compound, space group, case, lab value, theory, remark, result
CdBi2Se4, -, 2D slab, -, PBE+SOC, -, electron affinity 5.11 eV
HfTi3Si4, "Pm, monoclinic", "Pm chemical order, 30% hetero-pairs", -, PBEsol, -, unit-cell parameter a 6.559 Å; lattice constant b 3.655 Å; lattice parameter c 10.06 Å; crystallographic density Dx 5.982 g/cm³; mean nearest-neighbour (NN) spacing 2.488 Å; conventional-cell β 90.06 °
MnZnSb2O7, "C2, monoclinic", uniaxially strained by -0.8% along [010], -, r2SCAN, -, cell volume per atom 14.2 A^3/atom
CdSiMoO6, "P312, trigonal", -, -, r2SCAN, -, crystallographic density Dx 5.438 g/cm³; mean nearest-neighbour (NN) spacing 1.860 Å; unit-cell parameter a 4.936 Å; lattice parameter c 4.810 Å; average distance from the Si site to its 6 nearest neighbors 1.786 Å
Sn2AsF, "Pmn2_1, orthorhombic", -, -, HSE06@PBE, "doubtful: the step to a band edge, which was taken from another method's bands, may not hold here", calculated VBM–CBM gap 0.67 eV
wurtzite zinc telluride, "P6_3mc, hexagonal", (0001) in-plane biaxial strain of +3%, -, LDA, doubtful: it includes the strain energy of another functional's geometry, E_strained − E_unstrained 29.68 meV atom⁻¹
BaSrZrTiO6, "Pmm2, orthorhombic", uniaxially strained by -2.4% along [001], -, LAK, -, calculated VBM–CBM gap 2.90 eV
In3GaS4, Cm, -, -, PBE+D3(BJ), -, cell volume per atom 25.0 A^3/atom
SnSSe, -, sheet, -, PBEsol, -, calculated VBM–CBM gap 0.81 eV
Cu2InScO4, "P-31m, trigonal", -, -, PBE, -, unit-cell parameter a 5.731 Å; lattice parameter c 11.58 Å; crystallographic density Dx 5.305 g/cm³; mean nearest-neighbour (NN) spacing 1.930 Å; shortest O–neighbor distance in the first coordination shell 1.844 Å; largest O–ligand distance in the first coordination shell 1.850 Å
HfSnGe2O8, Cmm2, +1.2% biaxial strain in the (010) plane, -, LDA, -, directional harmonic mean hole mass ⟨1/mh*⟩⁻¹ 1.666 m0
cubic barium zirconium oxide, "Pm-3m, cubic", -, "a = 4.192 Å (cubic perovskite, powder, 300 K, X-ray diffraction), density 6.26 g/cm³ (cubic, theoretical (X-ray) density)", PBE, -, unit-cell parameter a 4.236 Å; crystallographic density Dx 6.042 g/cm³; mean nearest-neighbour (NN) spacing 2.293 Å
In5Ga3Se5S3, "Pm, monoclinic", "+3% biaxial strain parallel to (001), zero out-of-plane strain", -, r2SCAN+D3(BJ), -, mean nearest-neighbour (NN) spacing 2.522 Å; shortest Ga–neighbor distance in the first coordination shell 2.377 Å; largest Ga–ligand distance in the first coordination shell 2.639 Å
BaCaTi2O6, Pm, -, -, SevenNet-l3i5 (machine-learned potential), doubtful, cell volume per atom 12.7 A^3/atom
YAlO3, R3m, -, -, PBEsol, -, GH 79.66 GPa; Young's modulus (Voigt–Reuss–Hill average) 208.5 GPa; c11 256.5 GPa; c12 125.1 GPa; c13 145.0 GPa
GeSi3O8, "Immm, orthorhombic", "+3% biaxial strain parallel to (010), zero out-of-plane strain", -, PET-OMat-S (machine-learned potential), -, E_strained − E_unstrained 31.81 meV atom⁻¹; average in-plane stress (tensile positive) 18.51 GPa